Computed values

We ran r2SCAN meta-GGA on BiPd2Te [P-6m2] and found that its lattice parameter a is 4.247 Å, its c is 5.687 Å, its crystallographic density Dx is 10.27 g/cm^3 and its average distance from each atom to its closest neighbor is 2.833 Å.
When Ag4CrNi3O8 [R-3m] is calculated with PBE+U, the lattice parameter a is 6.038 Å and the c is 17.04 Å.
When Mn3GeSn2 [P6/mmm] (spins alternating (0001) planes) is calculated with r2SCAN meta-GGA, the lattice parameter a is 5.213 Å, the c is 4.655 Å, the crystallographic density Dx is 7.197 g/cm^3 and the average distance from each atom to its closest neighbor is 2.662 Å.
When RuPdNi2B2 [Fmm2] (-0.8% biaxial strain in the (010) plane) is calculated with r2SCAN meta-GGA, the lattice parameter a is 4.455 Å, the b lattice parameter is 7.393 Å, the c is 7.297 Å, the crystallographic density Dx is 9.576 g/cm^3, the average distance from each atom to its closest neighbor is 2.196 Å and the smallest first-neighbour distance of palladium is 2.264 Å.
We ran r2SCAN meta-GGA on Ga3N8Sc5 [C222] and found that its lattice parameter a is 6.304 Å, its b lattice parameter is 8.687 Å, its c is 6.305 Å, its crystallographic density Dx is 5.252 g/cm^3 and its average distance from each atom to its closest neighbor is 2.147 Å.
We ran r2SCAN meta-GGA on Mo3Ru2V4 [P-3m1] (at 4 GPa) and found that its lattice parameter a is 4.269 Å, its c is 7.895 Å, its crystallographic density Dx is 9.247 g/cm^3, its average distance from each atom to its closest neighbor is 2.591 Å, its smallest first-neighbour distance of ruthenium is 2.567 Å and its distance from ruthenium to the furthest atom in its first coordination sphere is 3.031 Å.
We ran r2SCAN meta-GGA on AgAu2Bi2FrK2 [C2/m] and found that its lattice parameter a is 10.89 Å, its b lattice parameter is 6.547 Å, its c is 8.384 Å, its crystallographic density Dx is 7.457 g/cm^3, its average distance from each atom to its closest neighbor is 3.132 Å and its cell angle beta (conventional cell) is 114.6 degrees.
We ran r2SCAN+D3(BJ) on C8H20Cu2I2N4S4 [P-1] and found that its lattice parameter a is 7.372 Å, its b lattice parameter is 7.934 Å, its c is 9.261 Å, its crystallographic density Dx is 2.346 g/cm^3, its average distance from each atom to its closest neighbor is 1.286 Å and its smallest first-neighbour distance of iodine is 2.633 Å. When C8H20Cu2I2N4S4 (P-1) is measured, a = 7.429, b = 8.076, c = 9.614 Å (single crystal, 296 K, single-crystal X-ray diffraction, on the paper's own axes).
We ran r2SCAN meta-GGA on lead tetragermanate [C2] and found that its lattice parameter a is 7.359 Å, its b lattice parameter is 11.50 Å, its c is 4.650 Å, its crystallographic density Dx is 5.971 g/cm^3, its average distance from each atom to its closest neighbor is 1.807 Å and its cell angle beta (conventional cell) is 114.9 degrees. Measurements on it find a = 7.328, b = 11.447 Å (diffraction structure determination, on the paper's own axes). Measurements on PbGe4O9 (otjisumeite) find a density of 5.77 g/cm³ (single crystal, calculated from X-ray cell).
When Al2CoCu4 [R-3m] is calculated with DFT (PBEsol), the lattice parameter a is 2.638 Å, the c is 42.02 Å, the crystallographic density Dx is 7.220 g/cm^3 and the average distance from each atom to its closest neighbor is 2.482 Å.
We ran r2SCAN meta-GGA on Ga5In2P7 [R3m] (+3% [0001] uniaxial strain) and found that its lattice parameter a is 3.920 Å, its c is 69.95 Å, its crystallographic density Dx is 4.255 g/cm^3, its average distance from each atom to its closest neighbor is 2.421 Å, its smallest first-neighbour distance of gallium is 2.390 Å and its distance from gallium to the furthest atom in its first coordination sphere is 2.405 Å.
We ran r2SCAN+rVV10 on bismuth iron oxide [P4mm] (+1.2% [110] uniaxial strain) and found that its lattice parameter a is 3.734 Å, its c is 4.659 Å, its crystallographic density Dx is 8.000 g/cm^3, its average distance from each atom to its closest neighbor is 1.985 Å, its smallest first-neighbour distance of iron is 1.832 Å and its distance from iron to the furthest atom in its first coordination sphere is 1.975 Å. In the lab, unstrained BiFeO3 (R3c) shows a density of 8.4 g/cm³.
When ScSbSe3 [P21/m] (+0.8% biaxial strain in the (001) plane) is calculated with HSE06+D3, the lattice parameter a is 7.044 Å, the b lattice parameter is 3.911 Å, the c is 9.735 Å, the crystallographic density Dx is 4.998 g/cm^3, the average distance from each atom to its closest neighbor is 2.669 Å and the smallest first-neighbour distance of scandium is 2.696 Å.
We ran r2SCAN meta-GGA on RhSbTa5V [Pmm2] and found that its lattice parameter a is 5.157 Å, its b lattice parameter is 5.215 Å, its c is 5.132 Å, its crystallographic density Dx is 14.20 g/cm^3 and its average distance from each atom to its closest neighbor is 2.613 Å.
When MgGa2Te4 [I422] (at 2 GPa) is calculated with r2SCAN meta-GGA, the lattice parameter a is 7.769 Å, the c is 6.576 Å, the crystallographic density Dx is 5.641 g/cm^3, the average distance from each atom to its closest neighbor is 2.715 Å, the smallest first-neighbour distance of tellurium is 2.621 Å and the distance from tellurium to the furthest atom in its first coordination sphere is 2.621 Å.
We ran DFT (PBEsol) on D019 Fe3Ga [P63/mmc] (+1.5% (0001) biaxial strain) and found that its lattice parameter a is 5.170 Å, its c is 4.076 Å, its crystallographic density Dx is 8.351 g/cm^3, its average distance from each atom to its closest neighbor is 2.493 Å, its smallest first-neighbour distance of gallium is 2.566 Å and its distance from gallium to the furthest atom in its first coordination sphere is 2.586 Å.
We ran DFT (PBEsol) on Fe5Ge [P-3m1] (nonmagnetic calculation) and found that its lattice parameter a is 3.888 Å, its c is 4.849 Å, its crystallographic density Dx is 9.205 g/cm^3 and its average distance from each atom to its closest neighbor is 2.319 Å.
When N5TiV2Zr2 [R3m] (+1.5% [0001] uniaxial strain) is calculated with r2SCAN meta-GGA, the lattice parameter a is 3.075 Å, the c is 37.53 Å, the crystallographic density Dx is 6.519 g/cm^3, the average distance from each atom to its closest neighbor is 2.147 Å, the smallest first-neighbour distance of vanadium is 2.114 Å and the distance from vanadium to the furthest atom in its first coordination sphere is 2.126 Å.
We ran HSE06 hybrid DFT on AsIrTe [Pca21] (-0.75% [010] uniaxial strain) and found that its lattice parameter a is 6.174 Å, its b lattice parameter is 6.128 Å, its c is 6.174 Å, its crystallographic density Dx is 11.22 g/cm^3, its average distance from each atom to its closest neighbor is 2.517 Å and its smallest first-neighbour distance of tellurium is 2.593 Å. Experimentally, unstrained AsIrTe (pyrite type, Pa-3) has a density of 11.19 g/cm³ (298 K, X-ray density).
When HfPtSe6Sn [R3] (at 3 GPa) is calculated with HSE06+D3, the lattice parameter a is 6.374 Å, the c is 17.48 Å, the crystallographic density Dx is 7.826 g/cm^3, the average distance from each atom to its closest neighbor is 2.541 Å, the smallest first-neighbour distance of platinum is 2.507 Å and the distance from platinum to the furthest atom in its first coordination sphere is 2.510 Å.
We ran r2SCAN meta-GGA on Al4CoNi3 [Pmmm] (+1% (100) biaxial strain) and found that its lattice parameter a is 2.789 Å, its b lattice parameter is 4.096 Å, its c is 8.202 Å, its crystallographic density Dx is 6.077 g/cm^3, its average distance from each atom to its closest neighbor is 2.468 Å and its smallest first-neighbour distance of aluminum is 2.461 Å.
When AsB5P2Sb2 [C2] is calculated with HSE06 hybrid DFT, the lattice parameter a is 10.82 Å, the b lattice parameter is 4.849 Å, the c is 7.650 Å, the crystallographic density Dx is 5.077 g/cm^3 and the average distance from each atom to its closest neighbor is 2.029 Å.
We ran r2SCAN meta-GGA on Sc2O [I41/amd] and found that its lattice parameter a is 4.382 Å, its c is 9.768 Å, its crystallographic density Dx is 3.751 g/cm^3 and its average distance from each atom to its closest neighbor is 2.197 Å.
We ran DFT (PBEsol) on Mn3AsCl2Br [Pm] (-1% biaxial strain in the (010) plane) and found that its lattice parameter a is 6.639 Å, its b lattice parameter is 3.892 Å, its c is 7.318 Å, its crystallographic density Dx is 3.430 g/cm^3, its average distance from each atom to its closest neighbor is 2.419 Å and its smallest first-neighbour distance of arsenic is 2.442 Å.